Calculated properties

formula & symmetry & system & theory & remark & E$_{vac}$ − E$_{CBM}$ [eV] & expt. \\
\hline
ZnSn$_3$O$_4$ & - & isolated sheet & HSE06@PBE & doubtful & 2.5 & - \\
RbSbF6 & R-3 & (11-20) surface, 7.7 Å film & DFT-PBEsol & - & 4.4 & - \\
ZnSe & - & (110)-cut slab, film thickness ~10 Å & PBE+D3 & - & 3.8 & - \\
Cs$_2$CdF$_4$ (001) surface & I4/mmm & d$_{slab}$ = 22.3 Å & DFT-PBE & - & 1.5 & - \\
AlSb (110) surface & F$\bar{4}$3m & d$_{slab}$ = 13.1 Å & DFT-PBEsol & - & 4.3 & electron affinity = 3.65 eV (single crystal, (110) face, photoelectric threshold minus gap) \\
vacancy-ordered double perovskite Cs$_2$TeI$_6$ (111) surface & - & d$_{slab}$ = 20.1 Å & PBE0@PBE & - & 3.8 & - \\
marcasite-type OsP$_2$ (010) surface & Pnnm & d$_{slab}$ = 11.8 Å & LAK & - & 4.8 & - \\
Na$_2$SO$_4$-V (010) surface & - & d$_{slab}$ = 7.3 Å & DFT (LDA) & - & 2.2 & - \\
Ge$_2$Al$_2$S$_5$ & P$\bar{3}$m1 & isolated sheet, 1 monolayer & vdW-DF-C09 & - & 5.4 & - \\
ε-InSe & P$\bar{6}$m2 & isolated sheet, 3-layer-thick film & HSE06@PBE & - & 4.5 & InSe (layered, R3m): electron affinity = 4.45 eV (few layers) \\
In$_2$GaAsP$_2$ (010) surface & Cc & d$_{slab}$ = 6.2 Å & DFT-r2SCAN & - & 4.7 & - \\
wurtzite CdO (10$\bar{1}$0) surface & - & d$_{slab}$ = 6.3 Å & DFT-r2SCAN & - & 5.2 & - \\